PET-OMAD-S (machine-learned potential) gives Na3Sn [I4/mmm] an enthalpy of formation of -0.14 eV atom⁻¹.
PBE+D3(BJ) gives ordered BiSbS1.5Te0.75Se0.75 [Pm] an enthalpy of formation of -0.28 eV atom⁻¹.
r²SCAN gives LiH2OCl [Cmcm] an enthalpy of formation of -1.48 eV atom⁻¹. When LiH2OCl (Cmcm) is measured, the formation enthalpy is -712.5 kJ/mol (powder, 298.15 K, National Bureau of Standards evaluation of thermochemical measurements).
GGA-PBEsol predicts that Si6CSn2Ge3 [Cm] (remark: doubtful: it includes the strain energy of another functional's geometry) has an enthalpy of formation of 0.25 eV atom⁻¹.
PET-MAD-S 1.6 (machine-learned potential) predicts that ZrTiSi4 [Pmmn] has an enthalpy of formation of -0.59 eV atom⁻¹.
GGA-PBEsol gives FeSeS [Pmn2_1] an enthalpy of formation of -0.57 eV atom⁻¹.
GGA-PBE gives TiSiO4 [Cmmm] an enthalpy of formation of -2.71 eV atom⁻¹.
PW91 gives CdMn2S4 [Fd-3m] (remark: not the ground state; doubtful: it includes the strain energy of another functional's geometry) an enthalpy of formation of -0.65 eV atom⁻¹.
PET-OMAD-S (machine-learned potential) predicts that VWN2 [Imm2] has an enthalpy of formation of -0.96 eV atom⁻¹.
GGA-PBE gives Cs2ScTlCl6 [Fm-3m] (remark: doubtful: it includes the strain energy of another functional's geometry) an enthalpy of formation of -1.92 eV atom⁻¹.
WC gives ordered PtGe0.25Si0.75 [Pm] (remark: doubtful: it includes the strain energy of another functional's geometry) an enthalpy of formation of -0.64 eV atom⁻¹.
SevenNet-l3i5+D3(BJ) (machine-learned potential) gives Sr2NF [R-3m] an enthalpy of formation of -2.02 eV atom⁻¹.
revPBE gives CsRbNaScF6 [F-43m] an enthalpy of formation of -3.20 eV atom⁻¹.
r²SCAN gives Ge2ScGaTe5 [P3m1] (remark: doubtful: it includes the strain energy of another functional's geometry) an enthalpy of formation of -0.43 eV atom⁻¹.
GGA-PBEsol predicts that Hf4CN3 [C2/m] has an enthalpy of formation of -1.79 eV atom⁻¹.
MACE-MPA-0 (machine-learned potential) predicts that a nanosheet of alpha-SnO [P4/nmm] (1L) (remark: doubtful: it includes the strain energy of another functional's geometry) has an enthalpy of formation of -1.35 eV atom⁻¹.
LAK predicts that orthorhombic-I HfO2 [Pbca] (remark: doubtful: it includes the strain energy of another functional's geometry) has an enthalpy of formation of -3.93 eV atom⁻¹. As measured, HfO2 (phase not stated) has a formation enthalpy of -1118 kJ/mol (298 K).
GGA-PBE predicts that ordered Ta0.5Nb0.5As0.5P0.5 [P3m1] has an enthalpy of formation of -0.80 eV atom⁻¹.
vdW-DF-C09 gives TaWSi4 [Cmmm] (remark: doubtful: it includes the strain energy of another functional's geometry) an enthalpy of formation of -0.43 eV atom⁻¹.
LDA gives ZrGeSi2N4O2 [P1] an enthalpy of formation of -1.70 eV atom⁻¹.
PBE+D3 gives fluorite-type LuH2 [Fm-3m] (remark: doubtful: it includes the strain energy of another functional's geometry) an enthalpy of formation of -0.75 eV atom⁻¹. In experiments on it, the formation enthalpy is -208 kJ/mol.
revPBE gives ordered Cs0.5Rb0.5I [R-3m] (remark: doubtful: it includes the strain energy of another functional's geometry) an enthalpy of formation of -1.83 eV atom⁻¹.
PET-OMAD-S+D3(BJ) (machine-learned potential) predicts that Cd3Se2S [Cc] has an enthalpy of formation of -0.54 eV atom⁻¹.
GGA-PBE predicts that Ge2ScBiSb2Te8 [R3m] (remark: doubtful: it includes the strain energy of another functional's geometry) has an enthalpy of formation of -0.31 eV atom⁻¹.
PET-OMat-S+D3(BJ) (machine-learned potential) predicts that a nanosheet of ordered WS0.5Se1.5 [P2/m] (1L) has an enthalpy of formation of -0.55 eV atom⁻¹.
GGA-PBEsol gives a nanosheet of HfSnPt2S8 an enthalpy of formation of -0.67 eV atom⁻¹.
PBE+D3 gives LaAgO2 [R-3m] (remark: doubtful: it includes the strain energy of another functional's geometry) an enthalpy of formation of -2.31 eV atom⁻¹.
rev-vdW-DF2 gives W4S5SeTe2 [Cm] an enthalpy of formation of -0.63 eV atom⁻¹.
r²SCAN gives a sheet of NbSeSBr2 [C2/m] (1 layer) (remark: doubtful: it includes the strain energy of another functional's geometry) an enthalpy of formation of -1.03 eV atom⁻¹.
GGA-PBE predicts that HInO2 [Pmn2_1] has an enthalpy of formation of -1.37 eV atom⁻¹.
GGA-PBE predicts that ordered ZnS0.5Se0.5 [P3m1] has an enthalpy of formation of -0.74 eV atom⁻¹.
GGA-PBEsol predicts that CuPt-ordered InAs0.5Sb0.5 has an enthalpy of formation of -0.11 eV atom⁻¹.